First-principles data

## SrO4 [P2/m]
DFT-r2SCAN results
volume: 15 Å³/atom

## triclinic CsTlCu2Br3Cl [No. 1], +2.4% biaxial (001) strain at constant perpendicular cell length
DFT-r2SCAN results
mean distance to the nearest neighbour: 2.486 Å
shortest distance from Cl to its first shell of neighbours: 2.126 Å
longest distance from Cl to its first shell of neighbours: 2.126 Å

## trigonal In2H2IBr3 [No. 156]
SG4 results
remark: doubtful: it includes the strain energy of another functional's geometry
formation energy: -0.2 eV/atom

## orthorhombic Si4C3Ge [No. 25], pressure: 12 GPa
DFT-HSE06 results
theoretical band gap: 0.0 eV

## aluminum arsenide AlAs
HLE17 results
theoretical band gap: 2.4 eV
experiment: band gap = 2.16 eV (298 K)

## orthorhombic cobalt hafnium tantalum silicide Co4HfTaSi4 [No. 65]
DFT-PBEsol results
elastic Debye temperature: 506.2 K

## tetragonal YCo2BSi [No. 107], in the unit cell of ScCo2BSi
r2SCAN+rVV10 results
density of states within about 0.2 eV of the Fermi level: 0.344 states/eV per atom

## orthorhombic ordered Mg0.6Zn0.2Cd0.2 [No. 44]
rMS-RPBEl results
volume: 21 Å³/atom

## trigonal indium iron vanadium bromide InFeVBr6 [No. 149]
DFT-PBEsol results
remark: not the ground state; without LO-TO splitting
highest zone-center phonon frequency: 252 cm-1

## gamma′-TiCo3, -3.6% biaxial (111) strain at constant perpendicular cell length
MACE-MPA-0 (machine-learned potential) results
energy relative to the unstrained cell: 46.62 meV/atom
mean in-plane stress, positive in tension: -19.78 GPa

## rhombohedral COS [No. 160], pressure: 4.5 GPa
HSE06+D3 results
remark: without LO-TO splitting
highest zone-center phonon frequency: 2093 cm-1
experiment: COS (R3m): highest zone-centre phonon = 2004 cm⁻¹ (film, 65 K, infrared transmission at normal incidence)

## Bi4SSe3Te2 [R3m]
MACE-MPA-0+D3(BJ) (machine-learned potential) results
remark: without LO-TO splitting
highest zone-center phonon frequency: 230 cm-1

## trigonal magnesium cadmium phosphide Mg2CdP2 [No. 156]
PBEsol+D3 results
theoretical band gap: 0.7 eV

## tetragonal ordered Ag2LiIn0.5Ga0.5 [No. 123]
DFT-HSE06 results
theoretical band gap: 0.0 eV

## orthorhombic Al2Ga2P2BiSb [No. 25]
DFT (LDA) results
bulk modulus: 66 GPa

## cubic intermetallic SrLaCuIn [No. 216]
r2SCAN+SOC results
formation energy: -0.3 eV/atom

## tetragonal intermetallic V3Pd2 [No. 139], in the unit cell of V3Au2
DFT-HSE06 results
density of states within about 0.2 eV of the Fermi level: 0.582 states/eV per atom

## monoclinic ordered In0.4Ga0.6As0.8P0.2 [No. 8]
MACE-MPA-0 (machine-learned potential) results
bulk modulus: 59 GPa

## tetragonal NaHgSbTe4 [No. 82]
MACE-MPA-0 (machine-learned potential) results
remark: doubtful: it relaxed to a cell whose proportions differ from the given one's by over 8%; without LO-TO splitting
highest zone-center phonon frequency: 182 cm-1

## triclinic indium aluminum gallium nitride In2AlGa3N6 [No. 1]
SOGGA11 results
theoretical smallest direct gap: 1.306 eV

## Pb4O2SBr2 [C2/m]
rSCAN results
theoretical band gap: 2.1 eV

## rhombohedral ordered ScSe0.5Te0.5 [No. 160]
DFT-HSE06 results
density of states within about 0.2 eV of the Fermi level: 0.465 states/eV per atom
mean Fermi velocity: 3.595 10⁵ m/s

## orthorhombic CdSnAsBi [No. 24]
DFT-r2SCAN results
volume: 33 Å³/atom

## cubic intermetallic MnRh2Ga [No. 225], +1.5% axial strain along [001] at fixed cross-section
DFT-HSE06 results
theoretical band gap: 0.0 eV